rhombohedral CsIn4I5 [R-3m] was studied in DFT-HSE06, where its cell volume per atom equals 46 A^3/atom. Within MACE-MPA-0 (machine-learned potential), tetragonal U2Pt2In [P4/mbm] (remark: not the ground state) is found to have a cell volume per atom of 22 A^3/atom. trigonal Cs2MnF6 [P-3m1] (under biaxial strain of +1% in the (0001) plane) was studied in DFT (LDA), where its cell volume per atom equals 16 A^3/atom. Within DFT-HSE06, tetragonal Sc5Ag4Tl [P4/mmm] is found to have a cell volume per atom of 21 A^3/atom. RbPbRhF6 [F-43m] was studied in DFT-HSE06, where its cell volume per atom equals 15 A^3/atom. Within N12, tetragonal La [I4/mmm] is found to have a cell volume per atom of 37 A^3/atom. Measurements on La (Fm-3m) find a volume of 37.03 Å³/atom (diffraction). orthorhombic La4CuAg5 [Amm2] was studied in DFT-r2SCAN, where its cell volume per atom equals 26 A^3/atom. cubic Mg2Si [Fm-3m] (under uniaxial strain of +1.6% in the [111] direction) was studied in optB88-vdW, where its cell volume per atom equals 21 A^3/atom. As measured, unstrained Mg2Si (Fm-3m) has a volume of 21.22 Å³/atom (diffraction).